First-principles data

weberite-type Gd3NbO7 (C2221, orthorhombic), at a pressure of 10 GPa
functional: SevenNet-l3i5 (machine-learned potential)
average volume per atom: 13.2 Å3/atom

NaAu3MnTe4 (P-43m, cubic)
functional: r²SCAN+SOC
remark: doubtful
DOS within ~0.2 eV of EF: 0.469 states/eV per atom

IrNiSi (P4/nmm), at 1.5 GPa
functional: DFT-r2SCAN
volume strain εV: -0.619 %

MnSe2 (P-3m1)
functional: vdW-DF-cx
E_form: -0.46 eV atom⁻¹
expt.: MnSe2 (Pa-3): formation enthalpy -180.5 kJ/mol (298 K)

Mg3IrO6 (R-3), +1% biaxial strain in the (0001) plane
functional: DFT-PBEsol
calculated band gap: 0.00 eV

Ni2AuIn (P4/mmm, tetragonal)
functional: DFT-r2SCAN
DOS within ~0.2 eV of EF: 0.300 states/eV per atom
average electron speed at the Fermi level: 4.107 10⁵ m/s
arithmetic mean of the Voigt and Reuss shear moduli: 64.26 GPa
Hill Young's modulus EH: 170.6 GPa
elastic modulus C11: 241.0 GPa
elastic modulus C12: 115.8 GPa

AuBe5-type UNi5, (001) plane strained biaxially by +2%
functional: DFT-r2SCAN
remark: without LO-TO splitting
top zone-centre optical mode: 394 cm⁻¹

Hf3IrPdIn3 (P-6, hexagonal), (11-20) plane strained biaxially by +2%
functional: DFT-r2SCAN
unit cell dimension c: 3.380 angstrom
ρ_calc: 12.04 g/cm3
mean nearest-neighbour distance: 2.797 angstrom
minimum distance from Ir to its nearest neighbors: 2.713 angstrom
first-shell Ir bond distance (max.): 3.380 angstrom
εzz (z normal to the (11-20) plane): -1.764 %

Ta3W2Mo3 (Pmmm, orthorhombic), (001) plane strained biaxially by +1%
functional: EAM (force field)
E(ε) − E(0): 3.861 meV atom⁻¹
⟨σ∥⟩ (tension positive): 3.741 GPa

MgPbSnSe3 (P3m1, trigonal)
functional: DFT-r2SCAN
conduction-band effective mass: 0.26 mₑ

ZrNiGe (P4/nmm, tetragonal)
functional: DFT-r2SCAN
reflectance R at λ = 589 nm: 51.86 %
real refractive index (589 nm): 2.906
imaginary part of the refractive index at 589 nm: 2.981
real refractive index (193 nm): 1.963
imaginary part of the refractive index at 193 nm: 2.377

Nb2W3Sn (Cmmm, orthorhombic), at the lattice parameters of V2W3Sn
functional: DFT-PBEsol
DOS within ~0.2 eV of EF: 0.546 states/eV per atom

LiN3 (R-3m, rhombohedral), strained +2.25% in shear between [0001] and [1-100]
functional: DFT (LDA)
E(ε) − E(0): -0.454 meV atom⁻¹
shear component of the stress tensor: -0.606 GPa

Co2InAg3Au4 (Amm2, orthorhombic)
functional: WC
remark: not the ground state
calculated band gap: 0.00 eV

CClN (Pmmn, orthorhombic), at a pressure of 1.5 GPa
functional: rVV10
remark: without LO-TO splitting
top zone-centre optical mode: 2183 cm⁻¹
expt.: CClN (Pmmn) at ambient pressure: highest zone-centre phonon 2210 cm⁻¹ (polycrystal, 78 K, Raman)

Sn5Ge3O8 (P4mm, tetragonal), (001) plane strained biaxially by -1.2%
functional: rev-vdW-DF2
calculated band gap: 0.43 eV